First-principles data

1. InGaSeTe in P-6m2, No. 187: MACE-MPA-0+D3(BJ) (machine-learned potential) K_0 28 GPa
2. Cu2ScAlO4 in P-3m1: SevenNet-l3i5 (machine-learned potential) K_0 148 GPa
3. TiSiC2 in P6_3mc, No. 186: PBE K_0 178 GPa
4. IrCu in P4/mmm, No. 123: MACE-MPA-0 (machine-learned potential) K_0 217 GPa
5. ZrN in Fm-3m, No. 225, constrained to the InN lattice: PBE K_0 163 GPa [lab value: unstrained ZrN (Fm-3m): bulk modulus 248 GPa]
6. YAlN2 in P-3m1, No. 164: PET-OMat-S (machine-learned potential) K_0 178 GPa
7. MoB2 in P6_3/mmc, No. 194: r²SCAN K_0 294 GPa [lab value: MoB2 (R-3m): bulk modulus 314 GPa (powder, synchrotron XRD in diamond anvil cell to 24.1 GPa)]
8. TaBSi2 in P3m1, No. 156: PBEsol K_0 169 GPa